DFT results

formula & space group & system & theory & remark & result & lab value \\
\hline
rutile MnO2 & - & - & PBEsol & - & atomic volume 9.0 Å3/atom & volume 9.25 Å³/atom (diffraction) \\
Ga4Se3S & R3m & +0.8% biaxial strain in the (0001) plane & PBE+D3(BJ) & - & out-of-plane strain normal to (0001) -0.506 % & - \\
rhombohedral IKO3 & - & - & PBE & - & lowest optical phonon frequency at Γ (imaginary shown as negative) 83.42 cm^-1; mean clamped-ion dielectric constant 3.504; isotropically averaged refractive index n(λ → ∞) 1.872; double refraction (ne − no) -0.134 & IKO3 (P1): refractive index 1.8343 (at 589 nm, greatest principal value) \\
M'-type O4TaY & - & -1% [010] uniaxial strain & PBEsol & doubtful: the k-points may have missed a band edge, or a crossing of bands & electron effective mass 1.73 m_0 & - \\
La3O6Y & Pm & -1.5% biaxial strain parallel to (001) & SCAN & - & theoretical lowest direct band-gap energy E_dir 4.326 eV & - \\
GePd & I-4m2 & - & PBEsol & - & atomic volume 16.6 Å3/atom & GePd (Pnma): volume 15.75 Å³/atom (diffraction) \\
zinc-blende GaSb & F-43m & +1.6% uniaxial strain along [001], other dimensions held & PBE+D3 & without LO-TO splitting & top zone-centre optical mode 211 cm^-1 & GaSb (F-43m): highest zone-centre phonon 226 cm⁻¹ (by Raman scattering, on a bulk sample) \\
BaCuO4Zr & I4mm & external pressure of 2 GPa & PBEsol & - & atomic volume 13.1 Å3/atom & - \\
Fe2P-type FeMnP & - & - & PET-OMat-S (machine-learned potential) & - & G_Hill 100.1 GPa; polycrystalline Young's modulus (Hill) 253.5 GPa; elastic modulus C11 298.9 GPa; elastic modulus C12 91.54 GPa; elastic modulus C13 137.4 GPa; elastic modulus C33 299.6 GPa & - \\
NiAs-type STi & - & +1% [0001] uniaxial strain & optB88-vdW & - & electronic density of states near the Fermi level (within about 0.2 eV) 0.593 states/eV per atom; average Fermi velocity 2.605 10⁵ m/s & - \\
Ba2O7Ta2 & Fd-3m & - & PBE & - & B0 153 GPa & - \\
Fe5Mn5Si6 & Amm2 & - & PBE & - & length of lattice vector a 4.692 Å; unit-cell parameter b 11.70 Å; lattice parameter c 6.912 Å & - \\
zinc blende GaN & - & -1.2% biaxial strain parallel to (001) & PBE+D3(BJ)-ATM & without LO-TO splitting & top zone-centre optical mode 545 cm^-1 & unstrained GaN (F-43m): highest zone-centre phonon 552 cm⁻¹ \\
NbO6SnSr2 & P4/mmm & external pressure of 2 GPa & PBEsol & - & atomic volume 13.2 Å3/atom & - \\
C5GeSi4 & R3m & - & SevenNet-0 (machine-learned potential) & - & G_Hill 115.8 GPa; polycrystalline Young's modulus (Hill) 291.7 GPa; elastic modulus C11 386.6 GPa; elastic modulus C12 127.4 GPa; elastic modulus C13 94.38 GPa; elastic modulus C33 410.8 GPa & - \\
GeBi3SbS7 & P3m1 & - & rVV10 & - & length of lattice vector a 4.032 Å; lattice parameter c 21.73 Å; mass per unit volume 5.675 g/cm³; nearest-neighbor distance averaged over all atoms 2.777 Å & - \\
Hf2Ti3N5 & C2/m & -0.8% biaxial strain in the (001) plane & PBEsol & - & atomic volume 10.1 Å3/atom & - \\
Cd2S5Se3Zn6 & P3m1 & +0.5% biaxial strain parallel to (11-20) & PBEsol & - & atomic volume 21.8 Å3/atom & - \\
brookite O2Ti & - & +1.5% biaxial strain parallel to (100) & GFN1-xTB (tight binding) & - & atomic volume 9.8 Å3/atom & unstrained O2Ti (Pbca): volume 10.72 Å³/atom (diffraction) \\
GeC & P3m1 & - & PBEsol+D3(BJ) & - & atomic volume 11.9 Å3/atom & - \\
GaAlN2 & P3m1 & +4.5% shear strain between [0001] and [1-100] & HSE06@PBE & - & theoretical Eg 3.79 eV & - \\
Be2ClN2Y & P-6m2 & +1.6% biaxial strain in (0001), no Poisson relaxation & PBEsol & doubtful & directionally averaged hole effective mass (harmonic mean) 1.385 m_0 & - \\
CuGaO2 & R3m & - & PBEsol & - & length of lattice vector a 3.245 Å; lattice parameter c 15.59 Å; mass per unit volume 5.791 g/cm³; nearest-neighbor distance averaged over all atoms 1.899 Å & CuGaO2 (R-3m): density 6.034 g/cm³ (X-ray) \\
BrI3Sn2 & P3m1 & - & SevenNet-l3i5+D3(BJ) (machine-learned potential) & - & elastic modulus C44 3.70 GPa; Poisson's ratio (Hill) 0.336 & - \\
ZrTiN2 & R-3m & at 20 GPa & PBE & - & length of lattice vector a 3.068 Å; lattice parameter c 14.97 Å; mass per unit volume 6.821 g/cm³; nearest-neighbor distance averaged over all atoms 2.141 Å; shortest Ti–neighbor distance in the first coordination shell 2.114 Å; maximum distance from Ti to its first-shell neighbors 2.114 Å & - \\
MgAl & R-3m & - & MEAM (force field) & - & atomic volume 19.9 Å3/atom & - \\
AsClFeMn & Pmm2 & - & rev-vdW-DF2 & - & atomic volume 17.6 Å3/atom & - \\
PbSiSn2 & Pmm2 & +1.5% biaxial strain in (001), no Poisson relaxation & PBE & - & average Fermi velocity 5.335 10⁵ m/s; strain energy 3.922 meV atom⁻¹; average in-plane stress (σxx + σyy)/2 (tensile > 0) 1.195 GPa & - \\
BN2Sc & P-3m1 & - & PBEsol & - & ΔEf -0.44 eV atom⁻¹ & - \\
RbOs2O6 & Fd-3m & -2.25% biaxial strain in the (001) plane & PBEsol & - & atomic volume 14.1 Å3/atom & unstrained RbOs2O6 (Fd-3m): volume 14.34 Å³/atom (2 K, diffraction) \\
BN & Fm-3m & - & HSE06 & - & theoretical Eg 2.13 eV & BN (phase not stated): band gap 6.0 eV \\
As2In5P2Sb & Imm2 & - & r²SCAN & - & theoretical lowest direct band-gap energy E_dir 0.231 eV & - \\